{"compound": "PtCu3", "space_group": "C2/m", "system": "(010) surface, 8.1 Å film", "method": "DFT-PBEsol", "WF [eV]": 4.72}
{"compound": "BeZnO2", "space_group": "I-42d", "system": "(110) surface, 9.1 Å film", "method": "DFT (LDA)", "remark": "doubtful: it includes the strain energy of another functional's geometry", "surface energy σ [J/m^2]": 1.77}
{"compound": "Sc2O3", "space_group": "P-3m1", "system": "(0001) surface, 5.6 Å film", "method": "DFT-r2SCAN", "average nearest-neighbor distance ⟨dNN⟩ [Å]": 2.124, "height difference between the highest and lowest nuclei in the film [Å]": 4.098, "shortest interatomic distance [Å]": 2.056}
{"compound": "Ag", "system": "(0001) film, about 7 Å thick, with Cu for the outermost Ag", "method": "DFT-PBE", "WF [eV]": 4.50}
{"compound": "Au3Zn", "space_group": "Pm-3m", "system": "(111) surface, 7.0 Å film", "method": "DFT-PBE", "remark": "doubtful: the k-mesh, or the interpolation on it, may be too coarse", "density of states within about 0.2 eV of the Fermi energy [states/eV per atom]": 0.334}
{"compound": "rock-salt ScN", "space_group": "Fm-3m", "system": "(001) surface, 13.5 Å film", "method": "DFT-HSE06", "conduction band minimum below the vacuum level [eV]": 3.17}
{"compound": "ordered Sc0.6Al0.4N", "space_group": "R-3m", "system": "neutral aluminum vacancy, 40-atom cell", "method": "DFT-PBEsol", "remark": "doubtful: the moment doesn't fit the electron count, so bands are partly filled on this k-mesh", "net spin magnetization integrated over the cell [Bohr magnetons]": 1.336, "maximum atom-resolved spin moment [Bohr magnetons]": 0.150}
{"compound": "Hf3CN2", "space_group": "Immm", "method": "PET-MAD-S 1.6 (machine-learned potential)", "volume [Å3/atom]": 11.9}
{"compound": "Ti2CSi", "space_group": "Pmc21", "system": "(010) surface, 4.7 Å film", "method": "DFT-PBEsol", "surface energy σ [J/m^2]": 2.34}
{"compound": "HfZr3O8", "space_group": "Pmm2", "system": "Nb substituting for Zr (site 2 of 2), 1 in 6", "method": "DFT-PBEsol", "net spin magnetization integrated over the cell [Bohr magnetons]": 1, "maximum atom-resolved spin moment [Bohr magnetons]": 0.693}
{"compound": "SnSi2CGe2", "space_group": "P3m1", "system": "neutral antisite germanium on the carbon sublattice, 24-atom cell", "method": "PW91", "theoretical highest occupied to lowest unoccupied eigenvalue gap [eV]": 0.000}
{"compound": "BaSrZrMnO6", "space_group": "Pmmm", "method": "PET-OMat-S (machine-learned potential)", "remark": "not the ground state; doubtful: the cell and its end members may not have kept one structure", "ΔH_mix relative to Sr2ZrMnO6 (P4/mmm) and Ba2ZrMnO6 (P4/mmm) [meV per atom]": 3.835}
{"compound": "Mg6SeTe5", "space_group": "P3m1", "method": "WC", "ΔHf [eV atom⁻¹]": -0.89}
{"compound": "MgZnSiO4", "space_group": "Imma", "system": "silicon-site aluminum, 1 in 8", "method": "DFT-r2SCAN", "substitutional energy [eV]": 0.47}
{"compound": "Ga3AlSb2As2", "space_group": "Pmm2", "system": "neutral Sb-on-Al antisite (next to 4 Sb), 32-atom cell", "method": "DFT-r2SCAN", "average displacement of first-nearest-neighbor atoms away from the defect site [Å]": 0.238, "maximum atomic displacement in the host lattice [Å]": 0.346}
{"compound": "3R-molybdenum ditelluride", "system": "molybdenum-site iron, 25% Fe", "method": "LDA (VWN)", "net spin magnetization integrated over the cell [Bohr magnetons]": 2, "maximum atom-resolved spin moment [Bohr magnetons]": 1.918}
{"compound": "Fe2PtNi", "space_group": "Pmmm", "method": "PET-OMat-S (machine-learned potential)", "polycrystalline shear modulus in the Voigt-Reuss-Hill approximation [GPa]": 84.34, "Hill Young's modulus EH [GPa]": 218.4}
{"compound": "sodium sulfate", "space_group": "Cmcm", "method": "LDA+U", "electron effective mass m* [m0]": 0.51}
{"compound": "MnP-type platinum silicide", "system": "(010) surface, 9.0 Å film", "experiment": "bulk PtSi (B31, Pnma): band gap 0 eV (a metal, no gap)", "method": "RPBE", "theoretical energy band gap [eV]": 0.00}
{"compound": "GaAlO3", "space_group": "Cm", "system": "oxygen-site nitrogen (next to 1 Al and 2 Ga), 1 in 18", "method": "MACE-MPA-0 (machine-learned potential)", "substitutional energy [eV]": 4.70}
{"compound": "alpha-lithium nitride", "system": "(10-10) surface, 12.5 Å film", "method": "DFT-PBE", "conduction band minimum below the vacuum level [eV]": 1.85}
{"compound": "low quartz (silica)", "system": "silicon-site boron, 16.7% B", "method": "DFT-PBE", "lattice parameter along the a axis [Å]": 4.894, "lattice parameter c [Å]": 5.456, "mean dopant-site bond length (CN = 4) [Å]": 1.464, "change in average atomic volume [%]": -5.056}
{"compound": "alpha-cesium bifluoride", "system": "neutral cesium vacancy, 32-atom cell", "method": "DFT-PBEsol", "theoretical largest eigenvalue gap in the neighborhood of the Fermi level [eV]": 6.797, "theoretical highest occupied to lowest unoccupied eigenvalue gap [eV]": 0.000}
{"compound": "pyrophanite (manganese titanate)", "experiment": "ordered moment 4.55 μB (powder, for Mn, 4.2 K, neutron diffraction)", "method": "DFT-PBE", "maximum atom-resolved spin moment [Bohr magnetons]": 4.306}